Calculations on ThFe2Al10 [Cmcm, No. 63] with r²SCAN yield a bulk modulus of 102 GPa.
With r²SCAN+rVV10, we obtain for Na4As3 [Cmcm, No. 63] a modulus of rigidity (G) of 18 GPa and an elastic modulus of 44 GPa.
With r²SCAN, we obtain for the (10-2) facet of MgInF5 [C2/c, No. 15] an ionization potential (IP) of 8.75 eV.
With r²SCAN, we obtain for Hf3O3N2 [Cmcm] a theoretical Eg^dir of 3.88 eV.
With Boltzmann equation in r²SCAN, we obtain for MgZnO2 [Pna21, No. 33] (temperature: 300) an average lattice thermal conductivity at 300 K (r2SCAN) of 25.65 W/m·K, a lattice thermal conductivity along the least conductive direction at 300 K (BTE, r2SCAN) of 24.05 W/m·K, a ratio of κL in the most conductive direction to that in the least conductive at 300 K (Boltzmann transport, r²SCAN) of 1.19, a mean fractional phonon linewidth at T = 300 K from r²SCAN Boltzmann transport calculations of 0.86 % and an off-diagonal share of the lattice thermal conductivity at 300 K from r2SCAN Boltzmann transport of 0.99 %.
Measurements on Ta2O5 (phase not stated) find a formation enthalpy of -2031.8 kJ/mol. With r²SCAN, we obtain for B-Ta2O5 an E_form of -3.09 eV/atom.
With an independent-particle absorption spectrum (r²SCAN, shifted to HSE06's gap), we obtain for olivine-type NaLuGeO4 (gap: HSE06, wavelength: 589, thickness: 500) a theoretical absorption onset offset E_onset − Eg of 0.16 eV, a 589 nm refractive index of 1.75 and a refractive-index anisotropy at 589 nm of 0.026.
Calculations on KZn2(BO3)Cl2 [R32, No. 155] with r²SCAN yield a mass per unit volume of 2.67 g/cc, an energy above the lowest-energy combination of other phases of -10 meV atom⁻¹ and an E_coh of 4.39 eV/atom.
With GGA-PBEsol, we obtain for Ta2Ru [I4/mmm, No. 139] a bulk modulus of 256 GPa.
Calculations on the (001) facet of Ag2CdSiTe4 [I-42m, No. 121] with r²SCAN+rVV10 yield a surface formation energy of 0.33 J/m2.
In experiments on SnSe (Pnma), the electronic permittivity is 18 (single crystal, along b, 295 K, far-infrared reflectance). Calculations on alpha-SnSe with HSE06, on the structure from r²SCAN+rVV10 yield an optical dielectric constant ε∞ calculated with HSE06 of 14.44.
With r²SCAN+rVV10, we obtain for LiNb2Te4 [P3m1, No. 156] an E_form of -0.62 eV/atom.
With r²SCAN, we obtain for Cu2SnTe2S [Imm2, No. 44] a current spin polarisation (positive for majority spin) of 0.00 %.
With r²SCAN+rVV10, we obtain for Hf3ZnO [Cmcm, No. 63] a net spin moment of 0.00 μ_B/atom.
With Meep, on r²SCAN, we obtain for theta-Ni2Si a wire-grid extinction ratio (ER) at λ = 365 nm of 20.4 dB and a wire-grid transmission for the passed polarisation at 365 nm of 66 %.
With HSE06, with r²SCAN's spin-orbit correction, we obtain for CuHg2AlS4 [I-4, No. 82] a theoretical bandgap of the photodiode absorber of 1.35 eV.
Calculations on Li5Sr2Al5 [P-6m2, No. 187] with r²SCAN+rVV10 yield a modulus of rigidity (G) of 27 GPa and an elastic modulus of 64 GPa.
Calculations on In3GaSb4 [I-42m] with r²SCAN+rVV10 yield a net spin moment of 0.00 μ_B/atom.
With r²SCAN, we obtain for the (2-1-12) facet of BaRu2O6 [P-31m, No. 162] a surface formation energy of 0.80 J/m2.
With r²SCAN+rVV10, we obtain for Li3Pd4 [R-3, No. 148] a net spin moment of 0.00 μ_B/atom.
With the Boltzmann equation for a metal (on r²SCAN's electron-phonon coupling, with PBEsol's spin-orbit correction), we obtain for KIr2Sb2 [I4/mmm, No. 139] an electron mean free path λ at 300 K (r2SCAN, with any SOC correction) of 6.9 nm, a phonon contribution to the electrical resistivity at 300 K at the r2SCAN level, with any spin-orbit coupling (SOC) correction included of 45.12 uOhm cm, an electrical resistivity of a square nanowire 8 nm wide at 300 K (r2SCAN, with any SOC correction) of 61.9 uOhm cm, a τ_Drude (300 K, r2SCAN, SOC-corrected where applicable) of 11.2 fs, an electrical resistivity anisotropy ratio (max/min) of 3.95 and a phonon-limited electrical resistivity at 300 K in the lowest-resistivity direction of 33.89 uOhm cm.
With r²SCAN, we obtain for the (010) surface of CsSmCdTe3 [Cmcm] (remark: 4f levels left out) an ionization potential (IP) of 3.01 eV.
With r²SCAN, we obtain for Sc2CdC [P63/mmc, No. 194] a modulus of rigidity (G) of 41 GPa and an elastic modulus of 105 GPa.
With r²SCAN, we obtain for Fe2VAl [Fm-3m] a theoretical electronic band gap of 0.17 eV.